Computed values

| Crystal | Space group | Case | Method | Result | experiment |
|---|---|---|---|---|---|
| trigonal CdCoIO₆ | P312, No. 149 | - | DFT-r2SCAN | quadrupole coupling size (O) 8.01 MHz; highest NQR line (O) 2.14 MHz | - |
| orthorhombic Sc₈InAl₂ | Immm, No. 71 | - | DFT-r2SCAN | plasma frequency 1.33 eV; rms Fermi velocity 1.46 ×10⁵ m/s; resistivity times mean free path 46.4 ×10⁻¹⁶ Ω m²; lowest plasma frequency 0.84 eV; highest plasma frequency 1.68 eV; resistivity times mean free path along best axis 33.2 ×10⁻¹⁶ Ω m² | - |
| Ca2RhB10 | Pbam | - | DFT-r2SCAN | permittivity at 633 nm (ε1) 8.2; permittivity at 633 nm (ε2) 12 | - |
| trigonal Cs₃KTe₂O₈ | P3̄m1, No. 164 | - | DFT-r2SCAN | formation energy -1.54 eV/atom | - |
| orthorhombic K₅PuF₉ | Cmc2₁, No. 36 | - | r2SCAN+U | net magnetic moment 0.27 μB/atom | - |
| tetragonal CoRh₄CuGa₂ | P4/mmm, No. 123 | - | DFT-r2SCAN | colour CIELAB (L*) 81; colour CIELAB (a*) 0.00; colour CIELAB (b*) 2; colour CIELAB (C*) 2 | - |
| tetragonal Rb₃CuF₇ | P4/mbm, No. 127 | - | DFT-r2SCAN | net magnetic moment 0.01 μB/atom | - |
| FeIr5Al6 | Cmmm | 57Fe Mössbauer spectrum | DFT-r2SCAN | isomer shift against α-iron (Fe) 0.42 mm/s; quadrupole splitting (Fe) -0.14 mm/s; field gradient Vzz (Fe) -0.82 ×10²¹ V/m²; field gradient's asymmetry (Fe) 0.39 | - |
| tetragonal Zr₅SnP₂ | I4/mcm, No. 140 | - | DFT-r2SCAN | shear modulus 78.1 GPa; Young's modulus 195 GPa; Poisson ratio 0.25; density 6.71 g/cm³; hydrostatic bulk modulus 130 GPa; universal anisotropy index 0.04 | - |
| Ni2In-type SrF₂ | - | - | DFT-r2SCAN | volume 14.0 Å³/atom | SrF2 (Fm-3m): volume 16.26 Å³/atom (diffraction) |
| trigonal In₂TiF₆ | P3̄m1, No. 164 | - | r2SCAN+U shifted to the HSE06 gap | refractive index at 589 nm (across c) 2.04; refractive index at 589 nm (along c) 1.95 | - |
| triclinic C₁₆H₁₇NO₃S | P1̄, No. 2 | - | DFT-HSE06 | computed band gap 3.86 eV | - |